Calculated properties

Compound & Symmetry & System & Functional & Remark & Result & lab value \\
\hline
RbGaSbH & P3m1 & - & PBEsol & - & elastic Debye temperature θ$_D$ 219.4 K & - \\
CaC2-type YC$_2$ & - & - & rev-vdW-DF2 & - & calculated energy gap 0.00 eV & band gap 0 eV (a metal, no gap) \\
Ag2ZnPbS4 & I-4 & - & SevenNet-0 (machine-learned potential) & - & lowest ω$_{opt}$(Γ) (< 0 if imaginary) 33.93 cm⁻¹ & - \\
hcp Ag & P6$_3$/mmc & +2.25% shear deformation between [0001] and [11$\bar{2}$0] & r2SCAN & - & average nearest-neighbour interatomic distance 2.886 Å; min. Ag–1NN distance 2.886 Å; maximum distance from Ag to its first-shell neighbors 2.948 Å & - \\
ZrVGe & P4/nmm & - & PBEsol & - & atomic volume 16.4 Å³/atom & - \\
Zr2N & I41/amd & +4.5% biaxial strain in the (001) plane, other dimensions held & HSEsol & without LO-TO splitting & maximum zone-center phonon frequency (no LO-TO splitting) 537 cm⁻¹ & - \\
Cu$_2$HgSiSTeSe$_2$ & Cm & - & LDA & doubtful: it includes the strain energy of another functional's geometry & ΔH$_{mix}$ relative to Cu$_2$HgSiSSe$_3$ (Cm) and Cu$_2$HgSiSTe$_3$ (Cm) 5.214 meV/atom & - \\
Tl2BaPtO4 & I-4m2 & - & r2SCAN+D3(BJ)-ATM & - & D(E) averaged from about 0.2 eV below to about 0.2 eV above E$_F$ 1.134 states/eV per atom & - \\
TeAsBr & P3m1 & - & PET-OMat-S+D3(BJ) (machine-learned potential) & - & second-order elastic constant C$_{44}$ 9.31 GPa; Poisson's ratio (Voigt–Reuss–Hill average) 0.227 & - \\
Sc2PN & P4/mmm & at 4.5 GPa & MS-PBEl & - & atomic volume 15.1 Å³/atom & - \\
GaB$_2$N$_2$P & I$\bar{4}$m2 & under biaxial strain of -1.5% in the (110) plane, other dimensions fixed & DD-r2SCANH & - & calculated energy gap 1.91 eV & - \\
YZnAsS & R-3m & on the lattice of YZnPS & r2SCAN+rVV10 & - & calculated energy gap 1.17 eV & - \\
Sn$_3$PbSe$_2$Te$_2$ & Fmm2 & - & PBEsol & - & max. Γ phonon freq. (computed cell) 115.3 cm⁻¹; ΔH$_{mix}$ relative to Pb$_2$SeTe (Pmm2) and Sn$_2$SeTe (Pmm2) 6.373 meV/atom & - \\
BaMgAl$_3$ & I$\bar{4}$m2 & constrained to the BaMgGa$_3$ lattice & AM05 & - & D(E) averaged from about 0.2 eV below to about 0.2 eV above E$_F$ 0.363 states/eV per atom & - \\
Rb3CdH5 & I4/mcm & +0.8% biaxial strain in the (001) plane & r2SCAN & - & atomic volume 21.6 Å³/atom & - \\
ordered MgSe$_{0.125}$Te$_{0.875}$ & P3m1 & - & PBEsol & - & ΔH$_f$ -0.87 eV atom⁻¹ & - \\
ScGaTe$_3$ & Cmc2$_1$ & - & BEEF-vdW & - & atomic volume 33.8 Å³/atom & - \\
TlCl2Br & Cm & at 4.5 GPa & rev-vdW-DF2 & - & lowest ω$_{opt}$(Γ) (< 0 if imaginary) 29.20 cm⁻¹ & - \\
Ca4N2ClI & P-6m2 & -3% uniaxial strain along [11-20] & PET-OMat-S (machine-learned potential) & without LO-TO splitting & maximum zone-center phonon frequency (no LO-TO splitting) 484 cm⁻¹ & - \\
omega-phase Ti & - & - & PET-MAD-S 1.6 (machine-learned potential) & without LO-TO splitting & maximum zone-center phonon frequency (no LO-TO splitting) 217 cm⁻¹ & - \\
YBO$_2$Se & Cmc2$_1$ & - & PBEsol & doubtful & directionally averaged hole effective mass (harmonic mean) 0.671 mₑ & - \\
TaAl$_2$ & Cmcm & - & LAK & - & atomic volume 16.5 Å³/atom & - \\
CaNi$_3$Al$_2$ & P6/mmm & external pressure of 8 GPa & r2SCAN & without LO-TO splitting & maximum zone-center phonon frequency (no LO-TO splitting) 432 cm⁻¹ & - \\
Pd$_5$InP & P4/mmm & constrained to the Ni$_5$InP lattice & r2SCAN+rVV10 & - & D(E) averaged from about 0.2 eV below to about 0.2 eV above E$_F$ 0.101 states/eV per atom & - \\